At the LDA level, orthorhombic HfGaAl in Pmma (remark: doubtful: it includes the strain energy of another functional's geometry) shows a formation energy per atom of -0.4 eV atom⁻¹.
According to PBEsol, monoclinic aluminum orthoniobate has a formation energy per atom of -2.9 eV atom⁻¹.
At the PET-OMAD-S (machine-learned potential) level, tetragonal Ga$_2$PBi in P-4m2 shows an isotropic average of the lattice thermal conductivity tensor at 300 K of 7.904 W/m-K, a κ$_{lat}$ ⊥ c at 300 K of 8.519 W/m-K, a κ$_L$,c(300 K) of 6.675 W/m-K and a directionally averaged lattice thermal conductivity at 300 K without isotope scattering of 7.968 W/m-K.
According to PBE0, cubic Sr$_3$SnSe$_4$ in Pm-3m has a calculated energy band gap of 1.7 eV.
According to HSE06@PBE, trigonal CaMg$_2$Sb$_2$ in P-3m1 (P = 2 GPa) has a calculated energy band gap of 1.2 eV.
According to LDA, Cu2Si in Immm has an average DOS within approximately ±0.2 eV of the Fermi level of 0.259 states/eV per atom and an average v$_F$ of 8.598 10⁵ m/s.
At the PET-OMat-S (machine-learned potential) level, delta-Ni$_2$Al$_3$ shows a minimum optical phonon frequency ω$_{min}$ at the Γ point (imaginary modes negative) of 193.1 cm⁻¹.
According to r2SCAN, orthorhombic PdNi$_5$ in Cmmm has a minimum optical phonon frequency ω$_{min}$ at the Γ point (imaginary modes negative) of 151.5 cm⁻¹.
At the r2SCAN level, NiRh2 in Immm (on the lattice of IrRh2) shows a mean nearest-neighbor separation of 2.662 Å and an average of the 12 shortest interatomic distances from the Ni site of 2.693 Å.
According to r2SCAN, monoclinic Be$_3$Hg$_2$Se$_3$Te$_2$ in Cm (remark: without LO-TO splitting) has a maximum zone-center phonon frequency (no LO-TO splitting) of 505 cm⁻¹.
According to WC, hexagonal HfTaB$_4$ in P6/mmm has an average DOS within approximately ±0.2 eV of the Fermi level of 0.214 states/eV per atom.
According to HSE06, caesium silver bismuth chloride double perovskite in Fm-3m has a calculated energy band gap of 2.9 eV. As measured, Cs2AgBiCl6 (Fm-3m) has a band gap of 2.77 eV (double perovskite).
At the PBEsol level, trigonal B$_2$NP in P3m1 (P = 4 GPa) shows an average volume per atom of 9 Å^3/atom.
At the r2SCAN level, orthorhombic TaW$_3$Mo$_4$ in Pmmm shows a largest W–ligand distance in the first coordination shell of 2.757 Å.
According to PBEsol, orthorhombic Zr$_4$AgAu$_3$Zn$_4$ in Imm2 has an average DOS within approximately ±0.4 eV of the Fermi level of 0.552 states/eV per atom, a shear modulus (VRH average) of 55.57 GPa, a modulus of elasticity (Hill average) of 146.3 GPa, a Γ-point frequency of the computational cell's topmost phonon branch of 231.4 cm⁻¹, a mixing energy relative to ZrAgZn and ZrAuZn in the P-6m2 structure of -0.953 meV atom⁻¹ and a ν (Hill average) of 0.316.
According to PBEsol+D3(BJ), Sr2CuO4 in I4/mmm has an average DOS within approximately ±0.2 eV of the Fermi level of 0.599 states/eV per atom.
At the GAM level, Zn2Cd2SSe2Te in P1 (remark: doubtful: it includes the strain energy of another functional's geometry) shows a mixing energy relative to Zn$_4$SSe$_2$Te and Cd$_4$SSe$_2$Te in the I-4 structure of 6.040 meV atom⁻¹.
According to WC, tetragonal MgGa$_2$Se$_4$ (magnesium gallium selenide) in P-42m has an average volume per atom of 25 Å^3/atom.
According to r2SCAN, tetragonal TaRu$_5$Al$_4$ in P4/mmm has an average volume per atom of 14 Å^3/atom.
According to SevenNet-l3i5 (machine-learned potential), cubic YScZnIn in F-43m (remark: without LO-TO splitting) has a maximum zone-center phonon frequency (no LO-TO splitting) of 141 cm⁻¹.
According to PET-MAD-S 1.6 (machine-learned potential), Ba2CdSe2F2 in P-4m2 has an average volume per atom of 25 Å^3/atom.
At the PBEsol level, hexagonal CaAgP in P6$_3$/mmc shows an average volume per atom of 20 Å^3/atom. Experiment gives CaAgP (P-62m) a volume of 19.93 Å³/atom (diffraction).
At the r2SCAN level, monoclinic CsTlIn$_2$Br$_4$ in P2/m (with the lattice vectors of CsTlIn$_2$I$_4$) (remark: without LO-TO splitting) shows a maximum zone-center phonon frequency (no LO-TO splitting) of 78 cm⁻¹.
According to SevenNet-l3i5 (machine-learned potential), trigonal HfMoSi$_2$C$_4$ in P3m1 (remark: without LO-TO splitting) has a maximum zone-center phonon frequency (no LO-TO splitting) of 843 cm⁻¹.